Simulation summary

Compound & Space group & System & Functional & Remark & Result & experiment \\
\hline
Pb$_{3}$SSe$_{2}$ & P2$_{1}$/m, no. 11 & (010) surface, d$_{slab}$ = 6.4 Å & PBEsol & - & surface energy 0.51 J/m2 & - \\
Au$_{3}$Cu$_{2}$Pd$_{3}$ & Amm2, no. 38 & - & r2SCAN & - & theoretical band gap 0.00 eV & - \\
Ca4LaSe5 & I4/mmm & neutral Se vacancy (next to 2 Ca and 4 La), 30-atom cell & LDA & - & density of states within about 0.4 eV of the Fermi level 0.255 states/eV per atom & - \\
wurtzite cadmium oxide & - & (11-20) surface, d$_{slab}$ = 5.4 Å & PBEsol+D3 & - & electron affinity 4.90 eV & - \\
CuRh$_{2}$Mo & I4/mmm, no. 139 & (100) surface, d$_{slab}$ = 7.7 Å & r2SCAN & - & density of states within about 0.2 eV of the Fermi level 1.071 states/eV per atom & - \\
Zn$_{2}$Ag$_{3}$CuSi$_{2}$S$_{8}$ & C2, no. 5 & - & DD-RSH-CAM & - & theoretical band gap 3.38 eV & - \\
CuV$_{4}$Te$_{8}$ & F-43m, no. 216 & - & PBEsol & without LO-TO splitting & highest zone-center phonon frequency 280 cm-1 & - \\
HgNaPO$_{4}$ & Cmcm, no. 63 & Ge$_{P}$ defect, on 1 of 4 sublattice sites & r2SCAN+D3(BJ) & - & net spin moment of the cell 1 μB; largest spin moment on one atom 0.266 μB & - \\
Mg$_{6}$ZnBeS$_{8}$ & Amm2, no. 38 & - & PET-OMat-S+D3(BJ) (machine-learned potential) & - & shear modulus (Hill average) 23.06 GPa; Young's modulus (Hill average) 61.92 GPa; highest zone-centre vibration of the computed cell 491.6 cm⁻¹; energy of mixing from BeMg3S4 and ZnMg3S4 in the I-42m structure 5.190 meV/atom; Poisson's ratio (Hill average) 0.342; longitudinal speed of sound in a polycrystal 6.347 km/s & - \\
WMnBaO$_{6}$ & P312, no. 149 & - & WC & - & largest spin moment on one atom 2.671 μB & - \\
Al$_{3}$CrLa$_{3}$Ge$_{2}$ & P-62m, no. 189 & (10-10) surface, d$_{slab}$ = 18.6 Å & r2SCAN+rVV10 & - & net magnetic moment 0.38 μB/atom & - \\
CuFe$_{2}$Zr$_{2}$ & C2/c, no. 15 & - & r2SCAN+rVV10 & - & volume 15.3 Å³/atom & - \\
In5Ga3Se6S2 & P3m1 & - & PET-OMat-S+D3(BJ) (machine-learned potential) & - & formation energy -0.53 eV/atom & - \\
Sn$_{4}$Ni$_{2}$Ca$_{3}$ & C2/m, no. 12 & (010) surface, d$_{slab}$ = 9.1 Å & HSE06 & - & work function 3.89 eV & - \\
NiMoGe & Pnma, no. 62 & - & PET-OMat-S (machine-learned potential) & - & elastic Debye temperature 393.4 K & - \\
magnesium tin nitride (MgSnN$_{2}$) & I-42d, no. 122 & (110) surface, d$_{slab}$ = 3.4 Å & HSE06 & - & ionization energy 6.03 eV & - \\
KBiS2 & P-3m1 & (10-10) surface, 10.5 Å film & PBEsol & - & theoretical band gap 1.51 eV & bulk KBiS2 (R-3m): band gap = 1.55 eV (powder, diffuse reflectance) \\
Ga$_{3}$AlS$_{4}$Se$_{2}$ & Cm, no. 8 & - & PET-OMat-S (machine-learned potential) & - & shear modulus (Hill average) 18.55 GPa; Young's modulus (Hill average) 44.97 GPa; highest zone-centre vibration of the computed cell 441.1 cm⁻¹; energy of mixing from Ga2S2Se and Al2S2Se in the I41md structure 0.952 meV/atom; Poisson's ratio (Hill average) 0.212; longitudinal speed of sound in a polycrystal 3.880 km/s & - \\
ZnCoIr$_{2}$ & Cm, no. 8 & In$_{Zn}$ defect, on 1 of 9 sublattice sites & r2SCAN & - & density of states within about 0.4 eV of the Fermi level 0.697 states/eV per atom; spin polarisation near the Fermi level -36.47 %; net spin moment of the cell 25.13 μB; largest spin moment on one atom 2.143 μB & - \\
Sc$_{5}$NO$_{5}$ & C2/m, no. 12 & - & PBEsol & without LO-TO splitting & highest zone-center phonon frequency 573 cm-1 & - \\
SrNi2P2 & I4/mmm & - & MACE-MPA-0 (machine-learned potential) & - & shear modulus (Hill average) 26.82 GPa; Young's modulus (Hill average) 68.80 GPa; elastic constant C11 161.5 GPa; elastic constant C12 24.90 GPa; elastic constant C13 44.93 GPa; elastic constant C33 40.22 GPa & - \\
TiMg$_{2}$SiN$_{4}$ & Pmn2$_{1}$, no. 31 & - & PET-OMat-S+D3(BJ) (machine-learned potential) & - & bulk modulus 159 GPa & - \\
Si$_{8}$C$_{2}$SnGe$_{5}$ & Fmm2, no. 42 & - & r2SCAN & - & density 4.047 g/cm³; mean distance to the nearest neighbour 2.266 Å; lattice constant a 7.461 Å; lattice constant b 7.491 Å; lattice constant c 21.45 Å; mean distance from Ge to its 4 nearest neighbours 2.353 Å & - \\
Al$_{2}$PdLa$_{2}$ & C2/m, no. 12 & Ni$_{Al}$ defect (4-fold site), on 1 of 12 sublattice sites & HSE06 & - & density of states within about 0.4 eV of the Fermi level 0.615 states/eV per atom & - \\
ReMo$_{3}$S$_{4}$Se$_{4}$ & Pmm2, no. 25 & H$_{i}^{0}$ defect, calculated in a cell of 24 atoms & SCAN & - & density of states within about 0.4 eV of the Fermi level 0.402 states/eV per atom & - \\
GaPt$_{4}$Ca$_{2}$Si$_{3}$ & P-4m2, no. 115 & Va$_{Si}^{0}$ defect (4-fold site), relative to the pure elements, supercell of 40 atoms & PBEsol & - & formation energy 1.71 eV & - \\
Al$_{3}$Ga$_{2}$P$_{5}$ & I-4m2, no. 119 & O$_{i}^{0}$ defect, calculated in a cell of 50 atoms & HSE06 & - & theoretical widest gap near the Fermi level 2.312 eV; theoretical gap between filled and empty levels 2.312 eV & - \\
MoPt2 & Immm & (110) surface, 13.5 Å film & LDA & - & density of states within about 0.2 eV of the Fermi level 0.732 states/eV per atom & - \\
Pt$_{3}$Ti$_{3}$Ta$_{2}$ & Cmmm, no. 65 & - & rVV10 & - & density of states within about 0.4 eV of the Fermi level 1.039 states/eV per atom & - \\
BiAgSTe & P4/nmm, no. 129 & - & LDA & - & density of states within about 0.2 eV of the Fermi level 0.118 states/eV per atom & - \\
Hf2BTe & R-3m & neutral Te-on-B antisite, 28-atom cell & optB88-vdW & - & density of states within about 0.4 eV of the Fermi level 0.353 states/eV per atom & - \\
CuSc$_{3}$ & Pnma, no. 62 & (010) surface, d$_{slab}$ = 8.7 Å & HISS & - & theoretical band gap 0.00 eV & - \\